First-principles data

With HSE12s, we obtain for Pt2AgB (Cmmm) an average volume per atom of 14.6 Å³/atom. Calculations on Na2CdCl4 (Cmmm) with DFT (r2SCAN) yield an average volume per atom of 25.0 Å³/atom. Calculations on Hf4CF3 (Pm-3m) with DFT (r2SCAN) yield an average volume per atom of 13.5 Å³/atom. Calculations on lithium gallium disulfide (I-42d) with hybrid DFT (HSE06) yield an average volume per atom of 20.0 Å³/atom. Experiment gives LiGaS2 (Pna21) a volume of 20.01 Å³/atom (diffraction). With DFT (r2SCAN), we obtain for HfTi2Fe2OsAl6 (Cm) an average volume per atom of 14.1 Å³/atom. Calculations on ZnN6 (C2) (under biaxial strain of -2.4% in the (001) plane) with DFT (PBEsol) yield an average volume per atom of 13.7 Å³/atom. Calculations on Hf3TaRh2 (P4/mmm) with hybrid DFT (HSE06) yield an average volume per atom of 18.1 Å³/atom. Calculations on 9R-BaRuO3 (R-3m) (+1.6% uniaxial strain along [0001]) with DFT (PBEsol) yield an average volume per atom of 13.5 Å³/atom. When unstrained BaRuO3 (R-3m) is measured, the volume is 13.78 Å³/atom (diffraction). With DFT (r2SCAN), we obtain for Cu2Te2S (C2/m) an average volume per atom of 22.6 Å³/atom. Calculations on CdZn2S3 (I-4m2) (under biaxial strain of -1.5% in the (001) plane) with Stillinger-Weber (force field) yield an average volume per atom of 21.0 Å³/atom. With optB88-vdW, we obtain for Sn3GeS2Se6 (P3m1) (+2.4% [1-100] uniaxial strain) an average volume per atom of 25.8 Å³/atom. With MACE-MPA-0 (machine-learned potential), we obtain for W3S8O (Cmmm) (at 2 GPa) an average volume per atom of 24.7 Å³/atom. Calculations on W2Mn3CoGa2 (I4mm) with DFT (PBEsol) yield an average volume per atom of 12.4 Å³/atom. Calculations on BaGa (R-3m) (+1.5% [11-20] uniaxial strain) with HISS yield an average volume per atom of 40.0 Å³/atom. With PET-MAD-S 1.6 (machine-learned potential), we obtain for ZrTiPd2Cu2Al2 (P-4m2) an average volume per atom of 15.0 Å³/atom. Calculations on CsNa2CeCl6 (R3) with MACE-MPA-0 (machine-learned potential) yield an average volume per atom of 32.4 Å³/atom. Calculations on Mg2SiSe4 (I-42m) with r2SCAN+D4 yield an average volume per atom of 26.6 Å³/atom. Calculations on CoInSn4 (P4/mmm) with DFT (LDA) yield an average volume per atom of 23.3 Å³/atom. With hybrid DFT (HSE06), we obtain for LuZrTi2P2 (I4mm) (under biaxial strain of -1.5% in the (001) plane) an average volume per atom of 16.6 Å³/atom. Calculations on InSbS2 (P4/mmm) with r2SCAN+D3(BJ) yield an average volume per atom of 22.7 Å³/atom. With r2SCAN+SOC, we obtain for Co2Sn3Pb (Fmm2) an average volume per atom of 18.6 Å³/atom. With DFT (PBEsol), we obtain for Mn2Ge (I4/mmm) an average volume per atom of 12.7 Å³/atom. With PET-OMAD-S (machine-learned potential), we obtain for low quartz (silicon(IV) oxide) an average volume per atom of 12.9 Å³/atom. As measured, it has a volume of 12.55 Å³/atom (diffraction). Calculations on Sc3Cu4Si2 (P-62m) with r2SCAN+SOC yield an average volume per atom of 15.4 Å³/atom. With GAM, we obtain for BaPd2Sn2 (C2/m) an average volume per atom of 27.1 Å³/atom. With DFT (PBEsol), we obtain for LuCoIrGe2 (I-4m2) an average volume per atom of 16.0 Å³/atom. With hybrid DFT (HSE06), we obtain for hexagonal magnesium boronitride (under biaxial strain of +1.5% in the (0001) plane) an average volume per atom of 12.7 Å³/atom. Measurements on unstrained Mg3BN3 (P63/mmc) find a volume of 12.46 Å³/atom (diffraction). With PET-OMat-S (machine-learned potential), we obtain for ZnIn2SnN4 (Pmm2) an average volume per atom of 15.1 Å³/atom. Calculations on CuHg2BSe4 (I-4) with SOGGA11-X yield an average volume per atom of 23.0 Å³/atom. With PET-MAD-S 1.6 (machine-learned potential), we obtain for LaScGa2 (P4/mmm) (-1% uniaxial strain along [001]) an average volume per atom of 22.4 Å³/atom. Calculations on InPO4 (I-4) with DFT (PBEsol) yield an average volume per atom of 17.4 Å³/atom. Experiment gives InPO4 (Cmcm) a volume of 11.75 Å³/atom (diffraction). Calculations on Sn4Ge2Si3C3 (Cm) with hybrid DFT (HSE06) yield an average volume per atom of 19.5 Å³/atom.